Simulation summary

With PBEsol, we obtain for Pt₁₂SnPb₃ (Im-3m) a V/N of 16.6 A^3/atom. With HSE06, we obtain for neutral antisite Pd on the Ca sublattice in Ca₂PdNi₃As₄ (P-4m2) (30-site supercell, all Δμ = 0 relative to the elemental phases) (remark: doubtful: it includes the strain energy of another functional's geometry) an energy of formation of 3.28 eV. With PBEsol+DMFT, we obtain for CaRh3O4 (Pm-3n) a largest long-lived d-shell local moment in the paramagnetic state of 0.203 μB and a maximum short-time (τ = 0) d-shell moment of 1.201 μB. Calculations on neutral interstitial H in In₄GaP₅ (I-4) (30-site supercell, all Δμ = 0 relative to the elemental phases) with PBEsol yield an energy of formation of 1.70 eV. With PBEsol+SOC, we obtain for the (11-20) facet of IrCo₃Ni₂ (P3m1) (3.8 Å thin film) an E_vac − EF of 4.71 eV. With rVV10, we obtain for ZrTiSe₄ (P2/m) a lattice parameter a of 6.108 Å, a b-axis length of 3.706 Å and a unit cell dimension c of 6.426 Å. With PBEsol, we obtain for Ta₂NbAsP₂ (Amm2) a ΔEf of -0.92 eV/atom. Calculations on Ca₅Mg₃C₁₆ (Fmmm) with LDA (remark: doubtful: it includes the strain energy of another functional's geometry) yield a ΔEf of 0.32 eV/atom. Calculations on an In-for-Ga substitution (3-fold site) in Sr₆Ga₅N (R-3c) (substituted fraction x = 1/10) with PET-OMat-S (machine-learned potential) yield an energy of substitution of 0.01 eV. With LDA, we obtain for a 2D form of Mo₂S₃Te (P2/m) (3L) a theoretical direct gap Eg,dir of 1.295 eV. With r²SCAN, we obtain for a neutral In self-interstitial in In₅GaAl₂As₈ (Pm) (periodic cell with 32 atoms) a maximum host-atom displacement Δr_max of 2.715 Å. Calculations on the (100) facet of GaB₄As₅ (Imm2) (6.9 Å thin film) with r²SCAN yield a surface energy σ of 1.12 J/m². Calculations on the (110) facet of Li₂CdSb (Fm-3m) (4.7 Å thin film) with LDA yield an E_vac − EF of 3.50 eV. With PBEsol, we obtain for an As-for-Se substitution (site 2 of 6) in MgCd₂Se₃ (Cm) (substituted fraction x = 1/12) (remark: doubtful: it relaxed to a cell whose proportions differ from the given one's by over 8%) a total spin moment per cell of 0.556 μB and a largest local magnetic moment (spin contribution) of 0.173 μB. With PBEsol+SOC, we obtain for GdTaO₄ (P2/c) a magnetization M of 1.16 μB/atom. Experimentally, GdTaO4 (C2/c) has a saturation moment per atom of 1.147 μB (powder, saturating magnetisation at 2 K and 9 T). With DD-RSH-CAM, we obtain for a Fe-for-Mo substitution (next to 5 S and 1 Te) in W₂Mo₂S₇Te (Pm) (substituted fraction x = 1/4) (remark: doubtful: the moment doesn't fit the electron count, so bands are partly filled on this k-mesh) a total spin moment per cell of 2.5 μB and a largest local magnetic moment (spin contribution) of 3.817 μB. With r2SCAN+rVV10, we obtain for Al4P2AsSb (P3m1) a theoretical energy gap of 0.70 eV. Calculations on a neutral vacancy on the Sb sublattice (next to 4 In) in InAl₂As₂Sb (P3m1) (48-site supercell, all Δμ = 0 relative to the elemental phases) with PET-OMat-S (machine-learned potential) yield an energy of formation of 0.22 eV. With r²SCAN, we obtain for a neutral vacancy on the As sublattice in In₃AsSb₂ (P1) (periodic cell with 36 atoms) (remark: doubtful: a label or description may not fit the structure that was computed) a DOS within ~0.4 eV of EF of 0.378 states/eV per atom. With HSE12s, we obtain for the (100) facet of Ba₄BiI₅ (Immm) (5.2 Å thin film) an EA of 2.08 eV. Calculations on a 2D form of LiAlP₂S₆ (C2/c) (2L) with PET-OMat-S+D3(BJ) (machine-learned potential) yield a cleavage energy of 0.31 J/m². Calculations on the (010) facet of Zn₃SeTe₂ (Cc) (6.3 Å thin film) with PBEsol yield an ionization potential (IP) of 5.23 eV. Calculations on the (010) facet of Ge₃O₄ (Pbam) (16.7 Å thin film) with r2SCAN+rVV10 yield an ionization potential (IP) of 5.88 eV. Calculations on a neutral In vacancy (site 2 of 7) in In7GaTe2Se6 (Pm) (32-atom cell) with BEEF-vdW (remark: doubtful) yield a total spin moment per cell of 0.391 μB and a largest local magnetic moment (spin contribution) of 0.035 μB. Calculations on MgPd₂ (Pnma) with PET-OMAD-S (machine-learned potential) yield a ΔEf of -0.57 eV/atom. With r²SCAN, we obtain for Hg₂Zn₃Cd₅S₄Se₆ (Cm) a CBM effective mass of 0.09 m_0. Calculations on a Co-for-Ru substitution (next to 4 Al and 4 Ti) in Ti₂Ru₃IrAl₂ (P4/mmm) (substituted fraction x = 1/12) with HSE06 yield an energy of substitution of 1.17 eV. With MEAM (force field), we obtain for Pt₈Al (I4/mmm) an elastic stiffness c44 of 83.02 GPa, a Poisson's ratio (Voigt–Reuss–Hill average) of 0.386, an aggregate compressional wave velocity VP of 4.362 km s⁻¹, an isotropic aggregate VS of 1.881 km s⁻¹ and a Debye temperature derived from elastic moduli of 257.7 K. Calculations on Ba₂Mg₂BiSbH₂ (P2₁/m) with r²SCAN yield a shear modulus (VRH average) of 22.66 GPa, a Hill Young's modulus EH of 55.08 GPa, a Poisson's ratio (Voigt–Reuss–Hill average) of 0.215, an aggregate compressional wave velocity VP of 3.468 km s⁻¹, an isotropic aggregate VS of 2.089 km s⁻¹ and a Debye temperature derived from elastic moduli of 231.5 K. With HSE12s, we obtain for the (110) facet of Pd₄AgO₈ (C2/m) (10.4 Å thin film) an E_vac − EF of 7.12 eV. With OFR2, we obtain for a neutral Ga-on-Ru antisite in Sr2RuGa (R3m) (28-atom cell, from the pure elements) (remark: doubtful: it includes the strain energy of another functional's geometry) an energy of formation of -0.86 eV. Calculations on a sheet of Fe2Ga2S5 (P-3m1) (1 layer) with r²SCAN (remark: not the ground state) yield a magnetization M of 0.89 μB/atom.